Calculated properties

PBEsol gives intermetallic Ag5CdPb2 (Pmm2, no. 25) a near-Fermi-level density of states (DOS, window half-width ≈ 0.2 eV) of 0.277 states/eV per atom. PBE+D3(BJ) gives BiSbTe3 (R3m, no. 160) (remark: without LO-TO splitting) a highest phonon wavenumber at q = 0 (without LO–TO splitting) of 158 cm⁻¹. In experiments on BiSbTe3 (alloy, R-3m), the highest zone-centre phonon is 155.5 cm⁻¹ (Raman). CHGNet 0.3.0 (machine-learned potential) gives scandium(III) oxide (R-3c, no. 167) (uniaxial strain ε = -2% along [0001]) a cell volume per atom of 11.8 A^3/atom. Experimentally, unstrained Sc2O3 (Ia-3) has a volume of 11.80 Å³/atom (diffraction). SevenNet-l3i5 (machine-learned potential) gives intermetallic NbW (I4_1/amd, no. 141) (-2% isotropic strain within the (110) plane) a cell volume per atom of 16.8 A^3/atom. EAM (force field) gives titanium aluminide (P-6m2, no. 187) (+1% isotropic strain within the (0001) plane) a cell volume per atom of 16.8 A^3/atom. PBE predicts that the calcium cobalt boride Ca4Co13B4 (Cmmm, no. 65) has a largest atomic spin magnetic moment of 1.640 μ_B. PBE0@PBE gives high quartz (silicon dioxide) a calculated direct band gap of 8.332 eV. In the lab, SiO2 (P42/mnm) shows an optical gap of 8.75 eV (single crystal, 290 K, optical absorption threshold). WC predicts that ordered Hf0.5Zr0.5O2 (P-4m2, no. 115) (-1% isotropic strain within the (001) plane) has a calculated band gap of 4.18 eV. GW (G0W0 from PBE) gives In2PAs (P3m1) (-1.5% uniaxial strain along [0001], other dimensions held) a calculated band gap of 0.72 eV. LDA predicts that W3Mn3Pt2 (P-6m2) (+3% biaxial strain in the (11-20) plane, other dimensions held) has a near-Fermi-level density of states (DOS, window half-width ≈ 0.2 eV) of 0.982 states/eV per atom. PBEsol predicts that Zr3Ag3Zn2 (Pmm2) has an E_f of -0.03 eV/atom. MACE-MPA-0 (machine-learned potential) predicts that the calcium iron niobium oxide Ca2FeNbO6 (P4/mmm, no. 123) has a lowest zone-center optical phonon frequency (negative if imaginary) of -94.62 cm⁻¹. PBEsol predicts that zinc-blende HgSe (F-43m) (+2.4% biaxial strain in the (111) plane) has a lowest zone-center optical phonon frequency (negative if imaginary) of 114.7 cm⁻¹. PBEsol predicts that Ti3Co3GeSi2 (P-62m) (at 12 GPa) has a cell length a of 5.866 Å, a unit-cell edge length c of 3.671 Å, a mass density of 6.820 g/cm^3 and an average distance from each atom to its closest neighbor of 2.352 Å. PBE predicts that CuTlO2 (P63/mmc) (at 12 GPa) has a cell volume per atom of 14.3 A^3/atom. LDA predicts that monoclinic indium monoselenide has a bulk modulus of 34 GPa. Measurements on it find a bulk modulus of 44 GPa (equation-of-state fit).